formula	space group	system	functional	average volume per atom [A^3/atom]	observed
AuPS2	Pm, no. 6	-	rVV10	22.8	-
Co2C	Pnnm, no. 58	-1.2% uniaxial strain along [100]	OFR2	8.8	unstrained Co2C (Pnnm): volume 9.38 Å³/atom (diffraction)
K4IBrCl2F4	Amm2, no. 38	-	r2SCAN meta-GGA	24.0	-
MgZn5S2Se4	Cm, no. 8	-0.5% uniaxial strain along [001]	r2SCAN meta-GGA	22.2	-
ZrSc7Bi4	I-42m, no. 121	-	SOGGA	23.6	-
B3N2As	C222, no. 21	-	revTPSS	8.3	-
CdZn4S5	R3m	-	PET-OMat-S (machine-learned potential)	21.3	-
Fe2PdAl3	P-3m1	-	DFT (PBEsol)	12.2	-